Computed values

C54 TiSi$_2$ by DFT (PBEsol) -> formation energy -0.67 eV per atom [experiment: formation enthalpy = -170 kJ/mol (give or take 0.029, by high-temperature calorimetry)]
rhombohedral KYTe$_2$ (No. 166) by r2SCAN+rVV10 -> formation energy -1.67 eV per atom
Na2NiS2 (Cmc21) by HSE06+D3 -> formation energy -1.07 eV per atom
monoclinic Mg$_2$CdTe$_3$ (No. 9) by DFT (r2SCAN) -> formation energy -0.90 eV per atom
tetragonal CuIn$_3$Sb$_2$Te$_2$ (No. 115) by DFT (r2SCAN) -> formation energy -0.30 eV per atom
cubic Ti$_6$InBi (No. 200) by DFT (PBEsol) -> formation energy -0.17 eV per atom
triclinic Ba$_3$Ga$_4$O$_9$ (No. 2) by r2SCAN+rVV10 -> formation energy -2.57 eV per atom
tetragonal FeNiPt$_2$ (No. 123) by DFT (r2SCAN) -> formation energy -0.30 eV per atom
tetragonal Ba$_3$Hf$_2$O$_7$ (No. 139) by DFT (r2SCAN) -> formation energy -3.52 eV per atom
tetragonal ordered Cd$_{0.5}$Zn$_{0.5}$Te (No. 122) by DFT (r2SCAN) -> formation energy -0.57 eV per atom
ZnMnAl4S8 (P-4) by r2SCAN+rVV10 -> formation energy -1.21 eV per atom
tetragonal Zr$_9$Pt$_{11}$ (No. 87) by DFT (r2SCAN) -> formation energy -1.10 eV per atom